At the r2SCAN+D3(BJ) level, CuGaO₂ (I4mm) (under an applied pressure of 16 GPa) (remark: doubtful: the average over energy may be far from the value at the Fermi level itself, and can even change the other way) shows a density of electronic states g(E) within roughly 0.2 eV on either side of the Fermi level of 0.238 states/eV per atom.
According to DFT-PBE, TaNbVN3 (P-6) (remark: doubtful) has a density of electronic states g(E) within roughly 0.2 eV on either side of the Fermi level of 0.185 states/eV per atom.
According to DFT-PBEsol, ordered Ta₀.₅Nb₁.₅CN (Pmm2) (remark: doubtful: the k-mesh, or the interpolation on it, may be too coarse) has a density of electronic states g(E) within roughly 0.2 eV on either side of the Fermi level of 0.454 states/eV per atom.
At the DFT-PBEsol level, a two-dimensional crystal of SbVSe₄ (at the lattice parameters of SbNbSe₄) shows a density of electronic states g(E) within roughly 0.2 eV on either side of the Fermi level of 0.662 states/eV per atom, a spin polarisation of the electronic states near the Fermi level of 39.78 % and a maximum site-projected spin moment of 0.811 μB.
According to r2SCAN+rVV10, MoNbS2Se2 (P-6m2) has a density of electronic states g(E) within roughly 0.2 eV on either side of the Fermi level of 0.430 states/eV per atom.
According to DFT-PBEsol, AlB2-type YB₂ has a density of electronic states g(E) within roughly 0.2 eV on either side of the Fermi level of 0.330 states/eV per atom, an average band velocity magnitude at E_F of 6.008 10⁵ m/s, a G_VRH of 161.0 GPa, a Hill Young's modulus E_H of 368.7 GPa, a C11 of 382.3 GPa and a C12 of 47.22 GPa.
According to DFT (LDA), hcp In (relaxed from hcp) has a density of electronic states g(E) within roughly 0.2 eV on either side of the Fermi level of 0.455 states/eV per atom, a G_VRH of 2.89 GPa, a Hill Young's modulus E_H of 8.51 GPa, an E − E_bcc of -6.21 meV atom⁻¹, a Poisson's ratio (Voigt–Reuss–Hill average) of 0.471 and a polycrystalline longitudinal sound velocity of 2.620 km/s. In the lab, In (A6 (tetragonal), I4/mmm) shows a Poisson's ratio of 0.455. In the lab, In (I4/mmm) shows a Young's modulus of 10.8 GPa (in tension) and a longitudinal speed of sound of 2.56 km/s (polycrystal, 293 K). In the lab, In (face-centred tetragonal, I4/mmm) shows a shear modulus of 3.73 GPa.
According to r2SCAN+D3(BJ), ordered Ga₂S₁.₅Te₁.₅ (C2/m) (under an applied pressure of 3 GPa) has a density of electronic states g(E) within roughly 0.2 eV on either side of the Fermi level of 0.217 states/eV per atom.
According to DFT-r2SCAN, CoNi₃Ge₂Si₂ (Pm) has a density of electronic states g(E) within roughly 0.2 eV on either side of the Fermi level of 0.276 states/eV per atom.
At the AM05 level, InBNSb (P3m1) (at the lattice parameters of InBNAs) shows a density of electronic states g(E) within roughly 0.2 eV on either side of the Fermi level of 0.095 states/eV per atom.
At the BLYP level, CoNiSn₂ (Pnnm) shows a density of electronic states g(E) within roughly 0.2 eV on either side of the Fermi level of 0.679 states/eV per atom.
According to rev-vdW-DF2, 1T-PtSe₂ (-1.5% (0001) biaxial strain) has a density of electronic states g(E) within roughly 0.2 eV on either side of the Fermi level of 0.185 states/eV per atom, an energy relative to the unstrained structure of 5.003 meV atom⁻¹ and a mean in-plane stress σ_∥ (positive = tensile) of -2.533 GPa.
At the DFT-r2SCAN level, BAlAsBi (P3m1) shows a density of electronic states g(E) within roughly 0.2 eV on either side of the Fermi level of 0.351 states/eV per atom and an average band velocity magnitude at E_F of 9.227 10⁵ m/s.
According to DFT-PBEsol, CuS (P4₂/mmc) has a density of electronic states g(E) within roughly 0.2 eV on either side of the Fermi level of 0.373 states/eV per atom and an average band velocity magnitude at E_F of 6.523 10⁵ m/s.
According to DFT-r2SCAN, ZrV₄N₅ (Immm) has a density of electronic states g(E) within roughly 0.2 eV on either side of the Fermi level of 0.673 states/eV per atom.
According to DFT-r2SCAN, Au₂In (I4/mmm) has a density of electronic states g(E) within roughly 0.2 eV on either side of the Fermi level of 0.311 states/eV per atom.
At the AM05 level, ordered Ba₀.₅Sr₀.₅RuO₃ (Imm2) (under uniaxial strain of +3% in the [010] direction) shows a density of electronic states g(E) within roughly 0.2 eV on either side of the Fermi level of 0.808 states/eV per atom, a spin polarisation of the electronic states near the Fermi level of 1.85 % and a maximum site-projected spin moment of 0.671 μB.
At the DFT-PBE level, CoPtNiAl (Pmmm) shows a density of electronic states g(E) within roughly 0.2 eV on either side of the Fermi level of 1.008 states/eV per atom, an average band velocity magnitude at E_F of 2.379 10⁵ m/s, a spin polarisation of the electronic states near the Fermi level of -59.34 % and a maximum site-projected spin moment of 1.239 μB.
According to DFT (LDA), shandite-type Co₃Sn₂S₂ has a density of electronic states g(E) within roughly 0.2 eV on either side of the Fermi level of 0.615 states/eV per atom, a spin polarisation of the electronic states near the Fermi level of 16.52 % and a maximum site-projected spin moment of 0.242 μB. Measurements on it find an ordered moment of 0.3 μB (rhombohedral shandite, for Co, earlier transport measurements as cited).
At the DFT-PBE level, Au (Fm3̄m) shows a density of electronic states g(E) within roughly 0.2 eV on either side of the Fermi level of 0.276 states/eV per atom and an average band velocity magnitude at E_F of 13.61 10⁵ m/s.
According to DFT-PBE, ZrTaTi2Si4 (Pmm2) has a density of electronic states g(E) within roughly 0.2 eV on either side of the Fermi level of 0.527 states/eV per atom.
According to DFT-PBEsol, LuRhCo (Imma) (-3% biaxial strain in the (001) plane) has a density of electronic states g(E) within roughly 0.2 eV on either side of the Fermi level of 0.989 states/eV per atom, a spin polarisation of the electronic states near the Fermi level of -17.63 %, a maximum site-projected spin moment of 0.698 μB, an energy relative to the unstrained structure of 21.14 meV atom⁻¹ and a mean in-plane stress σ_∥ (positive = tensile) of -7.701 GPa.
According to DFT-PBE, VSiC₂ (P3m1) (remark: doubtful) has a density of electronic states g(E) within roughly 0.2 eV on either side of the Fermi level of 0.250 states/eV per atom.
According to DFT-PBE, TiTaMo₄ (P2/m) (under biaxial strain of +1.5% in the (001) plane, other dimensions fixed) has a density of electronic states g(E) within roughly 0.2 eV on either side of the Fermi level of 0.834 states/eV per atom, an energy relative to the unstrained structure of 9.949 meV atom⁻¹ and a mean in-plane stress σ_∥ (positive = tensile) of 6.769 GPa.